First-principles data

With r²SCAN+rVV10, we obtain for ilmenite-type CaSnO₃ an atomic volume of 13.2 Å³ per atom. When it is measured, the volume is 13.29 Å³/atom (diffraction).
Calculations on CaO₂ [C2/c] with r²SCAN+rVV10 yield an atomic volume of 12.2 Å³ per atom.
With r²SCAN+rVV10, we obtain for LaLuSe3 [Cmcm] an atomic volume of 26.4 Å³ per atom.
Calculations on DyNiC₂ [Amm2] with r2SCAN meta-GGA yield an atomic volume of 12.0 Å³ per atom. Measurements on DyNiC2 (Amm2) find a volume of 12.00 Å³/atom (diffraction).
With r2SCAN meta-GGA, we obtain for NaGe₂N₃ [Cmc2₁] an atomic volume of 12.3 Å³ per atom.
With r2SCAN meta-GGA, we obtain for LaIrZn [Pnma] an atomic volume of 20.7 Å³ per atom.
With r2SCAN meta-GGA, we obtain for hexagonal Y2O2S [P-3m1] an atomic volume of 16.4 Å³ per atom.
Calculations on NdNi₂SnSb [P4/nmm] with r2SCAN meta-GGA yield an atomic volume of 19.6 Å³ per atom.
With GGA-PBE, we obtain for BaLa₃Sb₂ [P4/nmm] an atomic volume of 35.6 Å³ per atom.
With r2SCAN meta-GGA, we obtain for Ca₂SmIr₂ [C2/m] an atomic volume of 25.2 Å³ per atom.
With r2SCAN meta-GGA, we obtain for Sc₆Pt₂Be [P6̄2m] an atomic volume of 20.3 Å³ per atom.
With r2SCAN meta-GGA, we obtain for Pb₂LaF₇ [P1] an atomic volume of 15.6 Å³ per atom.
With r2SCAN meta-GGA, we obtain for wakefieldite (YVO₄) an atomic volume of 13.3 Å³ per atom. Measurements on YVO4 (I41/amd) find a volume of 13.28 Å³/atom (diffraction).
Calculations on AcPdCu₄ [Cmmm] with r2SCAN meta-GGA yield an atomic volume of 16.6 Å³ per atom.
With r2SCAN meta-GGA, we obtain for MoO(PO₄) [P4/n] an atomic volume of 11.8 Å³ per atom. Experimentally, MoO(PO4) (Cc) has a volume of 12.23 Å³/atom (300 K, diffraction).
Calculations on Ga₄SbAs₃ [P222₁] with r²SCAN+rVV10 yield an atomic volume of 23.9 Å³ per atom.